Simulation summary

r2SCAN meta-GGA gives Pb3Th5O4 (P4/mmm) a ρ of 11.19 g/cc, an energy relative to competing phases of 41 meV atom⁻¹, a crystal binding energy relative to isolated atoms of 6.43 eV atom⁻¹ and a DOS at the Fermi level of 0.38 per eV per atom.

r²SCAN+rVV10 gives ordered In0.5Ga0.5Se (P-6m2, #187) a calculated band gap E_g of 1.01 eV.

r2SCAN meta-GGA predicts that the Ca2Sr3Ge2N6(11-1) surface (C2/c, #15) has a γ_surf of 0.94 J/m2.

r2SCAN meta-GGA gives Dy2O3 (P-3m1, #164) a ρ of 9.21 g/cc and an energy relative to competing phases of 44 meV atom⁻¹. In the lab, Dy2O3 (Ia-3) shows a density of 8.1 g/cm³ (X-ray density).

r2SCAN meta-GGA predicts that NaCa2Ga2N2F (I4/mmm) has an atomic volume of 15.2 Å3/atom.

HSE06 hybrid DFT predicts that SrI2 (P42/mnm, #136) has an atomic volume of 49.5 Å3/atom. In experiments on SrI2 (Pbca), the volume is 41.18 Å³/atom (diffraction).

r2SCAN meta-GGA predicts that CaAu2 (Fd-3m) has a ρ of 11.32 g/cc, a crystal binding energy relative to isolated atoms of 3.60 eV atom⁻¹ and a DOS at the Fermi level of 0.485 per eV per atom.

r²SCAN+rVV10 predicts that YGeTe3 (Cmc21) (temperature: 300) has a κ_L,c(300 K) from DFT (r2SCAN) + phonon BTE of 0.95 W/m-K.

GGA-PBEsol predicts that W2ScC3 (P-6m2, #187) has a ρ of 11.67 g/cc, an energy relative to competing phases of 35 meV atom⁻¹ and a DOS at the Fermi level of 0.35 per eV per atom.

r2SCAN meta-GGA predicts that Al3TaTiHf2 (P6mm, #183) has a formation enthalpy of -0.45 eV atom⁻¹.

Boltzmann equation in r²SCAN gives cubic YOF (F-43m, #216) (temperature: 300, grain: 20) a κ_l,avg (300 K, phonon BTE, r2SCAN) of 13.74 W/m-K, a smallest eigenvalue of the κ_L tensor at 300 K (r2SCAN-BTE) of 13.74 W/m-K, a κ_L,max/κ_L,min at 300 K (r2SCAN, BTE) of 1.00, an average relative linewidth ⟨Γ/ω⟩ at 300 K from the r2SCAN phonon Boltzmann equation of 2.40 %, a wave-like tunneling fraction of the lattice thermal conductivity at 300 K from the Boltzmann transport equation with r2SCAN of 3.00 % and a mean phonon thermal conductivity κ_ph at 300 K and 20 nm grain size calculated with the r2SCAN functional of 6.6 W/m-K.

r²SCAN+rVV10 gives In4PH4I5 (P-4) an atomic volume of 28.0 Å3/atom.

r2SCAN meta-GGA gives TlAsS2 (Cc) an atomic volume of 28.8 Å3/atom. Experimentally, TlAsS2 (P21/c) has a volume of 25.65 Å³/atom (diffraction).

r2SCAN meta-GGA predicts that NbTiBaTlO6 (R3m, #160) has a clamped-ion dielectric permittivity ε(∞) of 5.74, a lowest zone-center optical phonon frequency of 92 1/cm, a highest zone-centre vibrational frequency including the LO shift of 820 1/cm and a mean polar phonon frequency of 202 1/cm.

r2SCAN meta-GGA predicts that Ba2Zr7O16 (R-3) has a ρ of 5.89 g/cc, an energy relative to competing phases of 34 meV atom⁻¹ and a crystal binding energy relative to isolated atoms of 7.22 eV atom⁻¹.

r2SCAN meta-GGA predicts that the (001) surface of Sr2LaGeN (Pnma) has a γ_surf of 0.72 J/m2.